Calculated properties

Calculations on Lu substituting for Sc (4-fold site) in Sc5AgSe8 in I-4m2 (1 in 10) with GGA-PBEsol yield a lattice constant a of 7.898 Å, a lattice constant c of 11.15 Å, a mean distance from the doped site to its 4 nearest neighbours of 2.645 Å and a change in volume per atom of 1.005 %.
Calculations on NaAgO in Cmme with r²SCAN yield a lattice constant a of 5.638 Å, a lattice constant b of 6.116 Å and a lattice constant c of 5.315 Å.
With r²SCAN, we obtain for Y3Sc2InN6 in C2/m a lattice constant a of 10.57 Å, a lattice constant b of 4.762 Å and a lattice constant c of 6.682 Å.
With r²SCAN, we obtain for Mo substituting for Ru in Sc3Ru2Co in C2/m (1 in 8) a lattice constant a of 4.499 Å, a lattice constant b of 13.45 Å, a lattice constant c of 3.209 Å, a mean distance from the doped site to its 8 nearest neighbours of 2.803 Å and a change in volume per atom of 2.042 %.
With r²SCAN, we obtain for tetragonal RuNi₂Cu in P4/mmm a lattice constant a of 2.582 Å, a lattice constant c of 6.921 Å, a density of 10.15 g/cm³, a mean distance to the nearest neighbour of 2.504 Å and a shortest distance between two atoms of 2.492 Å.
With HSE, we obtain for substitutional S on the O site (S_O) (5-fold site) in Ruddlesden–Popper NaLaTiO₄ (3.12% S) a lattice constant a of 3.772 Å, a lattice constant c of 13.19 Å, a mean distance from the doped site to its nearest neighbour of 2.663 Å and a change in volume per atom of 1.942 %.
Calculations on Ag substituting for Ni (site 1 of 2) in CaNi4O8 in R-3m (1 in 8) with GGA-PBEsol yield a lattice constant a of 5.729 Å, a lattice constant c of 16.64 Å, a mean distance from the doped site to its 6 nearest neighbours of 2.116 Å and a change in volume per atom of 4.550 %.
With HSE, we obtain for O substituting for N in Ca2NiN2 in I4/mmm (1 in 12) a lattice constant a of 3.552 Å, a lattice constant c of 12.17 Å, a mean distance from the doped site to its nearest neighbour of 1.866 Å and a change in volume per atom of -0.576 %.
In experiments on V2O5 (Pmmn), a = 3.562 Å (12 K, X-ray powder diffraction, on the paper's own axes). With r²SCAN, we obtain for α-V2O5 in Pmmn a lattice constant a of 3.540 Å, a lattice constant b of 11.53 Å and a lattice constant c of 4.371 Å.
With r²SCAN, we obtain for substitutional Ta on the Ag site (Ta_Ag) in rhombohedral silver indium selenide (AgInSe₂) in R3̄m (1 in 13) a lattice constant a of 3.990 Å, a lattice constant c of 19.79 Å, a mean distance from the doped site to its 6 nearest neighbours of 2.626 Å and a change in volume per atom of 0.786 %.
Calculations on substitutional Si on the Sb site (Si_Sb) (site 3 of 3) in monoclinic Ga₄AlAs₂Sb₃ in Cm (1 in 9) with r²SCAN yield a lattice constant a of 13.88 Å, a lattice constant b of 4.168 Å, a lattice constant c of 10.25 Å, a mean distance from the doped site to its 4 nearest neighbours of 2.416 Å and a change in volume per atom of -1.856 %.
With r²SCAN, we obtain for orthorhombic Pt₃Ag₅ in Cmmm a lattice constant a of 7.965 Å, a lattice constant b of 8.275 Å, a lattice constant c of 3.979 Å, a density of 14.24 g/cm³, a mean distance to the nearest neighbour of 2.800 Å and a mean distance from Pt to its 12 nearest neighbours of 2.850 Å.